Task: estimate the HISS+SOC result for ordered Cd0.5Hg0.25Zn0.25S in Pmm2.
Answer: calculated widest gap near the Fermi level 2.158 eV and calculated gap between filled and empty levels 2.158 eV

Task: estimate the vdW-DF-cx result for a Cd atom occupying an Au lattice site in Ba2AuZn3 in Fmmm (1 in 4).
Answer: substitution energy 0.9 eV

Q: What does GGA-PBEsol give for SrTiB4 in Cmmm?
A: The calculated band gap is 0.0 eV.

Q: What does PET-OMat-S (machine-learned potential) give for Sr2Mg2Zn3CuSi4 in Cm?
A: The bulk modulus is 55 GPa.

Task: estimate the LDA result for TlCl2Br in Cm.
Answer: electron effective mass 0.46 m_e

Q: What does r²SCAN give for a neutral Br vacancy (next to 1 Sc) in KNa2ScBr6 in R3 (40-atom cell)?
A: The net spin moment of the cell is 1 μB and the largest spin moment on one atom is 0.385 μB.

Task: estimate the SevenNet-l3i5+D3(BJ) (machine-learned potential) result for Li10CuAgO8 in C2/m.
Answer: formation energy -1.6 eV/atom

When YB4 (phase not stated) is measured, the work function is 3.45 eV (1890 K, effective work function, approximate, thermionic emission).
Task: estimate the r²SCAN result for a (101)-oriented surface of YB4 in P4/mbm (5.2 Å film).
Answer: work function 4.0 eV

Q: What does TASK give for Zn substituting for Al (site 2 of 2) in Ga5Al3Sb8 in Pm (1 in 6)?
A: The calculated widest gap near the Fermi level is 0.857 eV and the calculated gap between filled and empty levels is 0.000 eV.

Q: What does HSE give for a La atom occupying a Zr lattice site (4-fold site) in Zr3GeO8 in I-42m (1 in 6)?
A: The calculated widest gap near the Fermi level is 5.062 eV, the calculated gap between filled and empty levels is 0.000 eV, the net spin moment of the cell is 1 μB and the largest spin moment on one atom is 0.151 μB.

Q: What does r²SCAN give for the (010) surface of Mg2Zn3Al2 in C2/m (10.2 Å film)?
A: The calculated band gap is 0.0 eV.

Task: estimate the MACE-MPA-0 (machine-learned potential) result for a neutral interstitial C atom in CaY2Cu2Al7 in C2/m (36-atom cell, from the pure elements).
Answer: formation energy 1.3 eV

Q: What does LDA give for Y8CN3 in R-3m?
A: The density of states within about 0.4 eV of the Fermi level is 0.823 states/eV per atom.

Task: estimate the r²SCAN result for a substitutional La impurity (14-fold site) in W in Pm-3n (1 in 32).
Answer: density of states within about 0.4 eV of the Fermi level 0.500 states/eV per atom

Experimentally, YNbO4 (C2/c) has a band gap of 4.1 eV (powder, absorption edge and luminescence excitation).
Task: estimate the GW (G0W0 from r2SCAN) result for fergusonite YNbO4 in C2/c.
Answer: calculated widest gap near the Fermi level 5.422 eV and calculated gap between filled and empty levels 5.422 eV

Task: estimate the HSE result for a (001)-oriented surface of ZrInSn in Cmcm (10.4 Å film) (remark: doubtful: it includes the strain energy of another functional's geometry).
Answer: surface energy 1.2 J/m2

Task: estimate the GGA-PBEsol result for a neutral vanadium-on-Ta antisite defect in TaVPt6 in P4/mmm (32-atom cell).
Answer: density of states within about 0.4 eV of the Fermi level 0.860 states/eV per atom, spin polarisation near the Fermi level 69.64 % and largest spin moment on one atom 1.811 μB

Q: What does r²SCAN give for a Te atom occupying a P lattice site (site 1 of 3) in ordered GaP0.75As0.25 in Cc (1 in 12)?
A: The lattice constant a is 7.841 Å, the lattice constant b is 13.67 Å, the lattice constant c is 7.510 Å, the mean distance from the doped site to its 4 nearest neighbours is 2.660 Å and the change in volume per atom is 2.857 %.

Task: estimate the GGA-PBEsol result for a neutral In vacancy (site 3 of 4) in ScIn4GaN6 in Cm (36-atom cell).
Answer: net spin moment of the cell 3 μB and largest spin moment on one atom 0.600 μB

Q: What does r²SCAN give for Y substituting for Ca (next to 4 Ca and 12 Pt) in Ca3LaPt8 in Cm (1 in 9)?
A: The substitution energy is -0.6 eV.

Task: estimate the GGA-PBEsol result for a Cu atom occupying a Ni lattice site (next to 12 Ni) in CoNi7 in Fm-3m (1 in 28).
Answer: density of states within about 0.4 eV of the Fermi level 1.366 states/eV per atom, spin polarisation near the Fermi level -71.84 %, net spin moment of the cell 24.2 μB and largest spin moment on one atom 1.787 μB

Q: What does r²SCAN give for TaCo3Al2 in P4/mmm?
A: The volume is 12 Å³/atom.

Q: What does HSE12s give for a neutral Al-on-W antisite in Ti4WAl2C3 in R3m (40-atom cell)?
A: The density of states within about 0.4 eV of the Fermi level is 0.273 states/eV per atom.

Task: estimate the HSE result for a (110)-oriented surface of Pt4Ni5 in C2/m (13.3 Å film).
Answer: density of states within about 0.2 eV of the Fermi level 0.280 states/eV per atom, spin polarisation near the Fermi level -20.47 % and largest spin moment on one atom 1.396 μB

Task: estimate the r2SCAN+D3(BJ) result for an I atom occupying a Se lattice site (site 5 of 5) in Zr2Sn3S5Se5 in P3m1 (1 in 15) (remark: doubtful).
Answer: net spin moment of the cell 0.464 μB and largest spin moment on one atom 0.084 μB

Task: estimate the PBEsol+DMFT result for a (100)-oriented surface of FePt3 in I4/mmm (7.7 Å film).
Answer: largest lasting moment of a d shell in the paramagnet 2.951 μB and largest instantaneous moment of a d shell 3.063 μB

Q: What does HSE give for a (100)-oriented surface of ordered Hf0.4Zr0.6C in C2/m (14.2 Å film) (remark: doubtful: it includes the strain energy of another functional's geometry)?
A: The surface energy is 4.1 J/m2.

Task: estimate the LDA result for CaMgSi2P4 in I-4 (remark: doubtful: it includes the strain energy of another functional's geometry).
Answer: formation energy -0.5 eV/atom

Q: What does r²SCAN give for a Cr atom occupying a Zn lattice site in ZnGa2O4 in I4_1/amd (1 in 4)?
A: The mean distance from the doped site to its 4 nearest neighbours is 2.018 Å and the change in volume per atom is 1.050 %.

Q: What does SevenNet-l3i5 (machine-learned potential) give for Bi substituting for Sn (next to 6 Pd and 3 Pt) in PdPtSn in P-62m (1 in 9) (remark: doubtful: it relaxed to a cell whose proportions differ from the given one's by over 8%)?
A: The substitution energy is 1.1 eV.

Q: What does r2SCAN+rVV10 give for MgRh4Zn2Ge in P4/mmm?
A: The density of states within about 0.4 eV of the Fermi level is 0.307 states/eV per atom.

Task: estimate the GGA-PBEsol result for a Rh atom occupying an Y lattice site in hexagonal Y2O3 in P-3m1 (1 in 12).
Answer: lattice constant a 3.603 Å, lattice constant c 5.789 Å, mean distance from the doped site to its 7 nearest neighbours 2.287 Å and change in volume per atom -1.779 %